In experiments on TiCaO3 (orthorhombic perovskite, Pnma), the smallest direct gap is 3.5 eV (Gamma-Gamma, approximate). With GLLB-SC, we obtain for cubic TiCaO3 a calculated smallest direct gap of 4.437 eV.
Calculations on Sn2VMoSe8 (Pm, monoclinic) (+1.6% biaxial strain in the (001) plane) with rev-vdW-DF2 yield a volume of 24 Å³/atom.
With r2SCAN, we obtain for BaSr2Nb3O9 (P4/mmm) (+1.6% biaxial strain in the (110) plane) a volume of 14 Å³/atom.
Calculations on ZnLi3 (Fm-3m, cubic) with PET-MAD-S 1.6 (machine-learned potential) yield a shear modulus (Hill average) of 7.28 GPa, a Young's modulus (Hill average) of 19.76 GPa, an elastic constant C11 of 25.07 GPa, an elastic constant C12 of 21.99 GPa, an elastic constant C44 of 17.57 GPa and a Poisson's ratio (Hill average) of 0.357.
Calculations on CdCl2 (R-3m) with MACE-MPA-0+D3(BJ) (machine-learned potential) (remark: without LO-TO splitting) yield a highest zone-center phonon frequency of 229 cm-1.
With PET-OMat-S (machine-learned potential), we obtain for a 2D sheet of ordered W0.5Mo0.5Se2 (+3% biaxial strain in its plane) an energy relative to the unstrained cell of 22.28 meV/atom and a mean in-plane stress, positive in tension of 3.602 N/m.
With PW91, we obtain for CaMg2AsBi (P3m1, trigonal) (remark: doubtful: it includes the strain energy of another functional's geometry) a formation energy of -0.7 eV/atom.
Calculations on Nb2NAsO (P2/m, monoclinic) (at 2 GPa) with PBEsol yield a density of states within about 0.2 eV of the Fermi level of 0.519 states/eV per atom.
In the lab, Ta (Im-3m) shows a volume of 18.06 Å³/atom (diffraction). With PBE, we obtain for Ta (Im-3m, cubic) a volume of 18 Å³/atom.
With PET-OMat-S (machine-learned potential), we obtain for TaNiSi2 (Pmn21) a lowest optical phonon at the zone centre (negative if imaginary) of 91.04 cm⁻¹.
With PBE, we obtain for a sheet of Bi2SeTe2 (+1% uniaxial strain in its plane, at right angles to a shortest lattice vector) (remark: doubtful) an ionization energy of 5.9 eV.
With rev-vdW-DF2, we obtain for Ti2WAl5 (Pmm2) a density of states within about 0.2 eV of the Fermi level of 0.570 states/eV per atom.
With PET-OMAD-S (machine-learned potential), we obtain for SnCsClI2 (Pmmm, orthorhombic) a volume of 40 Å³/atom.
With PBE, we obtain for Sn2STe (Pm) (-0.75% biaxial strain in the (010) plane) a calculated band gap of 0.0 eV.
With LDA, we obtain for Mg2GeO2S2 (Cm, monoclinic) (-1.2% biaxial strain in the (001) plane) a calculated smallest direct gap of 0.808 eV.
With r2SCAN, we obtain for cubic perovskite SnPbO3 (remark: doubtful) a hole mass (harmonic mean over directions) of 1.429 m_e.
With optB88-vdW, we obtain for ordered Zr0.75Ti0.25O2 (Amm2, orthorhombic) (-1.5% uniaxial strain along [100]) (remark: doubtful) a hole mass (harmonic mean over directions) of 1.761 m_e.
With MACE-MPA-0 (machine-learned potential), we obtain for Sc2YN3 (Immm, orthorhombic) (at 6 GPa) a volume of 12 Å³/atom.
Calculations on AlTaCo6 (P4/mmm) with SevenNet-l3i5 (machine-learned potential) yield a lowest optical phonon at the zone centre (negative if imaginary) of 88.56 cm⁻¹.
Calculations on ordered GaAs0.6Sb0.4 (R3m, rhombohedral) (at 6 GPa) with PBE yield a lattice constant a of 4.072 Å, a lattice constant c of 49.96 Å, a density of 5.673 g/cm³, a mean distance to the nearest neighbour of 2.454 Å, a shortest distance from As to its first shell of neighbours of 2.414 Å and a longest distance from As to its first shell of neighbours of 2.467 Å.
Calculations on Au2O3Br (R-3m) with WC yield a calculated band gap of 0.0 eV.
Calculations on Sc3PS7 (R3m, rhombohedral) (at 4 GPa) with PBE yield a volume of 22 Å³/atom.
With GFN1-xTB (tight binding), we obtain for ordered Ge0.125Si0.875 (Amm2, orthorhombic) a volume of 22 Å³/atom.
Calculations on NiFe5 (R-3m, rhombohedral) with PBE yield a calculated band gap of 0.0 eV.
Calculations on ordered PbZr0.5Ti0.5O3 (P4/mmm, tetragonal) with SevenNet-l3i5 (machine-learned potential) yield a volume of 14 Å³/atom.
With PBE, we obtain for MgCaF4 (Cmmm, orthorhombic) (+1.2% uniaxial strain along [100]) a longest distance from Ca to its first shell of neighbours of 2.285 Å and a mean transverse strain of -0.284 %.
Calculations on WHfN2 (P-6m2, hexagonal) (on the lattice of VWN2) with PBE yield a mean distance to the nearest neighbour of 2.110 Å and a mean distance from the Hf site to its 6 nearest neighbours of 2.190 Å.
Calculations on SnHfO4 (I4_1md, tetragonal) (at 15 GPa) with LDA yield a calculated smallest direct gap of 3.005 eV.
With PBEsol, we obtain for ordered Sc0.5Ga0.5N (P-4m2, tetragonal) a calculated smallest direct gap of 2.758 eV.
With MACE-MPA-0 (machine-learned potential), we obtain for AlCoBi2O6 (R3, rhombohedral) an elastic constant C44 of 40.27 GPa, a Poisson's ratio (Hill average) of 0.297, a longitudinal speed of sound in a polycrystal of 4.286 km/s, a transverse speed of sound in a polycrystal of 2.304 km/s and an elastic Debye temperature of 332.4 K.
Calculations on ordered SnS1.5Te0.5 (C2, monoclinic) (at 1 GPa) with GLLB-SC yield a calculated band gap of 2.4 eV.
With r2SCAN, we obtain for CuCd2MgS4 (P3m1, trigonal) a formation energy of -0.8 eV/atom.